DFT results

At the PBE0 level, Al1 S1 Si1 in R-3m, no. 166 (at 1 GPa) shows a computed E_gap of 2.11 eV. At the DD-RSH-CAM level, Cd1 Mg1 Se5 Zn3 in R3m, no. 160 (on the lattice of MgCdZn3S5) shows a computed E_gap of 3.13 eV. According to revPBE0, ScGaN2 in R-3m has a computed E_gap of 3.33 eV. At the HSE06 level, Al1 N4 Sc1 Y2 in P2/m, no. 10 shows a computed E_gap of 1.27 eV. At the PBEsol level, Ge3 Si1 Ta8 in P422, no. 89 shows a computed E_gap of 0.00 eV. According to HSE03, Al2 Ga1 In1 N4 in I-42m, no. 121 (+1.2% biaxial strain in the (001) plane) has a computed E_gap of 2.88 eV. At the LDA level, Bi6 Ca4 O13 in Amm2, no. 38 (at 5 GPa) shows a computed E_gap of 1.84 eV. As measured, Bi6 Ca4 O13 (Amm2) at ambient pressure has a band gap of 2.82 eV (powder, diffuse reflectance). According to DD-RSH-CAM, Al5 B1 N6 in P31m, no. 157 has a computed E_gap of 6.74 eV. According to HSE06, In2 Si1 in I4/mcm, no. 140 has a computed E_gap of 0.00 eV. At the LDA+SOC level, 3R-NbS2 in R3m, no. 160 (+0.5% biaxial strain in the (0001) plane) shows a computed E_gap of 0.00 eV. In the lab, unstrained NbS2 (P63/mmc) shows a band gap of 0 eV (a metal, no gap). According to vdW-DF-cx, SnSe2 in R-3m (at 4.5 GPa) has a computed E_gap of 0.00 eV. In experiments on SnSe2 (P-3m1) at ambient pressure, the band gap is 1.02 eV. According to LDA, Ba3MoO6 in C2/m has a computed E_gap of 1.89 eV. According to GW (G0W0@HSE06), Sn2S3 in C2/m has a computed E_gap of 0.90 eV. Measurements on Sn2S3 (Pnma) find a band gap of 1.14 eV (powder, optical measurement). At the r2SCANh+SOC level, Au2 Rb2 Se1 Te1 in Amm2, no. 38 shows a computed E_gap of 2.54 eV. According to HSE06, Ga5 Si1 in P-62m, no. 189 (on the lattice of Al5Si) has a computed E_gap of 0.00 eV. At the r2SCAN0 level, Cd1 Ga2 O4 in P-42m, no. 111 shows a computed E_gap of 4.16 eV. As measured, Cd1 Ga2 O4 (Fd-3m) has a band gap of 3.5 eV (powder, diffuse reflectance). At the HSE06 level, HfTi2N2 in Immm shows a computed E_gap of 0.00 eV. According to SOGGA, In2 N2 P3 Sc3 in C2/m, no. 12 has a computed E_gap of 0.00 eV. According to AM05+U+SOC, Br2 Cu1 H4 O2 in C2/m, no. 12 (remark: not the ground state) has a computed E_gap of 0.97 eV. According to HSE06, Cd4 S1 Se2 Te3 Zn2 in P1, no. 1 (+2% biaxial strain in the (100) plane, other dimensions held) has a computed E_gap of 1.53 eV. At the r2SCAN+D3(BJ) level, S4 Se2 Sn3 in C2/m, no. 12 (-3% uniaxial strain along [010]) shows a computed E_gap of 0.89 eV. According to HSE06, 2H delafossite AgAlO2 has a computed E_gap of 2.88 eV. In experiments on AgAlO2 (orthorhombic β, Pna21), the band gap is 2.95 eV. According to HSE12s, Al2 Ga1 Pt9 in P-3m1, no. 164 has a computed E_gap of 0.00 eV. At the PBEsol level, Lu1 S4 V1 in C2/c, no. 15 shows a computed E_gap of 0.00 eV.